Simulation summary

PBE gives AlGaSb2 (space group R3m) a bulk modulus of 47 GPa.

PET-OMat-S (machine-learned potential) gives β-quartz GeO2 (at 9 GPa) a volume of 15 Å³/atom. Experiment gives GeO2 (P42/mnm) at ambient pressure a volume of 9.26 Å³/atom (diffraction).

PBE predicts that V2ZnO6 (space group C2) ((001)-plane biaxial strain: +2.25%) has a hole mass (harmonic mean over directions) of 2.330 m_e.

LDA gives Mn2CsP2 (space group I4/mmm) (ferromagnetic (001) planes stacked antiferromagnetically) (remark: doubtful: it includes the strain energy of another functional's geometry) an energy relative to the ferromagnetic start of -5.56 meV per Mn atom.

r2SCAN predicts that an isolated sheet of Sn2HfS3Se3 has a mean electron effective mass of 0.35 m_e.

PBE gives GaNbP (space group P-62m) a calculated band gap of 0.0 eV.

Tersoff (force field) gives wurtzite SiGe (space group P63mc) an energy relative to the R-3m structure of -2.52 meV/atom.

rigid-ion Morse (force field) gives anatase-type ZrO2 (constrained to the SnO2 lattice) (remark: without LO-TO splitting) a highest zone-center phonon frequency of 1056 cm-1. Measurements on unstrained ZrO2 (monoclinic, P21/c) find a highest zone-centre phonon of 757 cm⁻¹ (highest Raman-active mode, Raman spectroscopy).